Crystal; Symmetry; Case; Theory; Remark; Result; measured
CoAuP; P4/nmm; -; r2SCAN+rVV10; -; volume per atom 13.8 A^3/atom; -
NbAu₄; I4/m; -; HSE; -; volume per atom 17.3 A^3/atom; -
RhSi2; Fm-3m; -; PET-OMAD-S (machine-learned potential); -; volume per atom 14.9 A^3/atom; -
MgZn₂S₂Se; I4̄m2; -; GLLB-SC; -; electron effective mass m* 0.21 m_e; -
Zn3CdIn2P2N8; P1; -; GGA-PBEsol; -; lowest zone-center optical phonon frequency (negative if imaginary) 96.63 cm^-1; -
TaB₂; P6₃/mmc; -; GGA-PBEsol; -; volume per atom 9.6 A^3/atom; TaB2 (P6/mmm): volume = 8.81 Å³/atom (diffraction)
CuNiH₃; Pm3̄m; -; MS1; -; E_form 0.25 eV/atom; -
Ag3In2GaO6; C2/m; -; r2SCAN+D4; -; electron effective mass m* 0.32 m_e; -
TiNiCuAl; P-6m2; -; HSE; -; E_form -0.40 eV/atom; -
Cd₄Zn₄S₇Se; P3m1; -; HSE; -; calculated band-gap energy 1.77 eV; -
LiMoOsIn; F-43m; -; mBEEF; -; mean density of states in a window of roughly ±0.2 eV centred on EF 0.094 states/eV per atom; -
rock-salt GaN; Fm-3m; -2% biaxial strain in the (111) plane; r²SCAN; -; lowest zone-center optical phonon frequency (negative if imaginary) 294.3 cm^-1; -
BaMgW₂O₈; I4̄m2; -; HSE; without LO-TO splitting; highest-frequency Γ mode without LO–TO splitting 1025 cm^-1; -
MgLaNi₂Ge₂; P3̄m1; -; GGA-PBEsol; -; "phonon-limited basal-plane resistivity at room temperature 41.02 μΩ-cm; c-axis ρe-ph at room temperature 81.09 μΩ-cm; electron-phonon mass enhancement parameter λ 1.061; conduction-electron mean free path at room temperature 3.178 nm"; -
TiSnTe4; P3m1; -; r2SCAN+rVV10; -; "lattice constant a 3.972 Å; unit cell dimension c 13.38 Å; calculated density 6.151 g/cm^3; average nearest-neighbor distance 2.858 Å; distance from tellurium to the closest atom in its first coordination shell 2.802 Å; longest center-to-vertex distance in the Te coordination polyhedron 2.916 Å"; -
TaPd₂P₂; P3̄m1; -; LAK; -; volume per atom 16.3 A^3/atom; -
MgGa₂SnN₄; I4̄2m; -; PET-OMAD-S (machine-learned potential); -; E_form -0.50 eV/atom; -
GaAl₂P₃; I4̄m2; -; SOGGA; -; calculated band-gap energy 1.36 eV; -
Hf₂SnSb₃; P4̄m2; -; r²SCAN; -; intrinsic resistivity at 300 K 36.5 μΩ-cm; -
CdSnP₂ chalcopyrite; -; +4.5% shear deformation between [110] and [001]; HISS; -; "calculated smallest valence-to-conduction band gap at the same k-point 1.516 eV; energy difference ΔE with respect to the unstrained lattice 7.729 meV/atom; shear stress τ 2.197 GPa"; unstrained CdSnP2 (chalcopyrite, I-42d): band gap = 1.17 eV (direct, lowest interband transition A)
YAgNi; Imma; -; GGA-PBEsol; -; lowest zone-center optical phonon frequency (negative if imaginary) -29.50 cm^-1; -
BaSrAuP; F-43m; -; DD-r2SCANH; -; calculated smallest valence-to-conduction band gap at the same k-point 1.362 eV; -
LiHfPtTl; F4̄3m; -; GGA-PBEsol; -; "lowest zone-center optical phonon frequency (negative if imaginary) 123.5 cm^-1; ε∞ (isotropic average) 18.45; direction-averaged lattice contribution to the thermal conductivity at room temperature 4.981 W m⁻¹ K⁻¹; direction-averaged lattice contribution to the thermal conductivity at room temperature with every element isotopically pure 5.010 W m⁻¹ K⁻¹; long-wavelength refractive index n∞ averaged over polarisation directions 4.295; extraordinary minus ordinary refractive index 0.000"; -
Sc₃Rb₂CuO₆; C2/m; -; LDA; doubtful: it includes the strain energy of another functional's geometry; alloy formation enthalpy from the R3̄m parent compounds ScCuO₂ and ScRbO₂ 144.0 meV/atom; -
MoN2; P-6m2; -3% biaxial strain in the (0001) plane; B1WC; -; volume per atom 8.8 A^3/atom; -
Ca₃In₂O₆; I4/mmm; -; r2SCAN+D3(BJ); -; volume per atom 14.3 A^3/atom; -
Ta₂WSnS₈; P3m1; -; vdW-DF-cx; -; mean density of states in a window of roughly ±0.4 eV centred on EF 0.375 states/eV per atom; -
MnGa₂Se₄; I4̄; -; PBEsol+SOC; -; "maximum atom-resolved spin moment 4.156 Bohr magnetons; magnitude of the largest atomic orbital magnetic moment 0.016 Bohr magnetons"; ordered moment = 4.8 μB (for Mn, neutron powder diffraction at 4.2 and 3 K)
clinosafflorite (CoAs₂); -; ε_[010] = -0.5%, uniaxial; GGA-PBEsol; without LO-TO splitting; highest-frequency Γ mode without LO–TO splitting 334 cm^-1; -
Sn₂Te₃; C2/m; -; HSE; -; mean density of states in a window of roughly ±0.4 eV centred on EF 0.418 states/eV per atom; -
SrIn₂O₄; Fd3̄m; -; r²SCAN; -; E_form -2.18 eV/atom; -
Sn₃Ge₃Si₂; P3m1; -; MACE-MPA-0 (machine-learned potential); -; bulk modulus K 58 GPa; -